Calculated properties

formula	symmetry	case	experiment	theory	remark	result
ReCl3	R-3m	-	formation enthalpy = -264 kJ/mol (298 K)	r2SCAN, corrected for spin-orbit coupling	-	E_form -0.87 eV/atom
rubidium tetrachlorocuprate (Rb2CuCl4)	Cmce, no. 64	-	-	RPBE	-	E_form -1.34 eV/atom
Ga4SnS7	Pc	-	a = 7.269, b = 6.361, c = 12.408 Å (293 K, X-ray diffraction, on the paper's own axes)	RPBE	-	a 7.518 Å; unit-cell parameter b 6.640 Å; c-axis lattice parameter 12.938 Å; lattice parameter β 105.09 °
trippkeite copper(II) metaarsenite	-	-	a = 8.57 Å (trippkeite, X-ray powder diffraction)	vdW-DF3-opt2	-	a 8.649 Å; c-axis lattice parameter 5.592 Å
rock-salt KBr	Fm-3m	-	refractive index = 1.54 (at 1550 nm)	r2SCANh	of the electrons alone, at long wavelengths	refractive index n 1.55; double refraction 0.000
strontium germanate (SrGeO3)	Pm-3m, no. 221	-	bulk modulus = 194 GPa (powder X-ray diffraction in a diamond anvil cell)	r2SCAN0	-	bulk modulus B0 215 GPa
B2 HfCo	-	-	formation enthalpy = -85.7 kJ/mol, or -0.444 eV per atom (by direct synthesis calorimetry)	HSE06+D3	-	E_form -0.52 eV/atom
Na2O2	P-62m	-	formation enthalpy = -513.2 kJ/mol (hexagonal, 298 K)	PET-OMat (a learned potential that was trained on PBE), at its own relaxed structure and not DFT's	-	E_form -1.08 eV/atom
erlichmanite (osmium disulfide)	-	-	a = 5.61 Å (pyrite)	vdW-DF3-opt2	-	a 5.647 Å
pyrite iron disulfide	-	-	a = 5.417 Å (pyrite)	rVV10	-	a 5.476 Å
Pb4FeSb6S14	P2_1/c, no. 14	-	-	r2SCAN+rVV10	-	c33 59.9 GPa; c44 23.7 GPa; c66 12.3 GPa
IrGe	Pnma	-	formation enthalpy = -66.2 kJ/mol (by direct synthesis calorimetry)	PET-OMATPES (a learned potential that was trained on r2SCAN), at its own relaxed structure and not DFT's	-	E_form -0.35 eV/atom
rutile zinc fluoride	P4_2/mnm, no. 136	-	band gap = 7.0 eV	rVV10	-	calculated bandgap 3.22 eV
Cd2SiO4	Fddd	-	bulk modulus = 119.5 GPa (thenardite structure, high-pressure structure refinement)	AM05, Reuss's bound, as under hydrostatic pressure	-	bulk modulus B0 109 GPa
Pd2Al	Pnma, no. 62	-	-	optB88-vdW	-	volume per atom 14.7 Å³/atom
Na6Si3OS8	P2_1/c, no. 14	-	-	r2SCAN+D3	-	a 6.719 Å; unit-cell parameter b 14.193 Å; c-axis lattice parameter 17.273 Å; lattice parameter β 112.64 °
Cs2CdGe3S8	P2_12_12_1, no. 19	-	-	LAK	-	E_form -0.86 eV/atom
CdI2-type TiCl2	P-3m1	-	-	BEEF-vdW	-	calculated bandgap 0.35 eV
NaCl-type ytterbium telluride	-	-	zone-centre TO phonon = 98 cm⁻¹ (IR)	rVV10	-	νTO(Γ) 113 cm⁻¹
O3-LiVO2	-	-	-	DFT (PBE)	-	volume per atom 8.8 Å³/atom
tetragonal TlS	I4/mcm	on the r2SCAN+rVV10 structure	band gap = 0.9 eV	QSGW	-	calculated bandgap 1.66 eV
frankdicksonite (barium fluoride)	-	on the r2SCAN structure	refractive index = 1.42 (at 10000 nm)	r2SCAN with independent particles and G0W0's gap, at 589 nm	-	refractive index n 1.47; double refraction 0.000
C15 Laves phase CeIr2	-	-	a = 7.571 Å (C15 Cu2Mg type)	MS2	-	a 7.514 Å
Ba5(BO3)3F	Pnma, no. 62	-	a = 7.608, b = 14.83, c = 10.287 Å (293 K, diffraction, on the paper's own axes)	r2SCAN+D3	-	a 7.585 Å; unit-cell parameter b 14.749 Å; c-axis lattice parameter 10.282 Å
monoclinic magnesium tungstate	-	-	-	DFT-LDA	-	electronic dielectric constant 4.47
KH3Se2O6	Pbcn	-	-	optB88-vdW	-	volume per atom 13.0 Å³/atom
Ba6BiB3S12	P2_1/c, no. 14	-	-	PBE+D3	-	E_form -1.50 eV/atom
chalcopyrite copper iron sulfide	-	-	a = 5.25 Å (chalcopyrite)	r2SCAN+D3	D3 may have made this false	a 5.232 Å; c-axis lattice parameter 10.329 Å
rock-salt BaTe	Fm-3m	on the r2SCAN+rVV10 structure	-	CAM-B3LYP	-	calculated smallest direct gap 5.42 eV
nitinol austenite	-	-	-	r2SCAN+rVV10	-	spin moment of titanium 0.00 Bohr magnetons; spin moment of nickel 0.00 Bohr magnetons
sodium lutetium sulfide (NaLuS2)	R-3m, no. 166	-	-	r2SCAN meta-GGA	-	E_form -2.11 eV/atom
Cs4Ge(P2Se6)2	Pca2_1, no. 29	-	-	vdW-DF2	-	E_form -0.57 eV/atom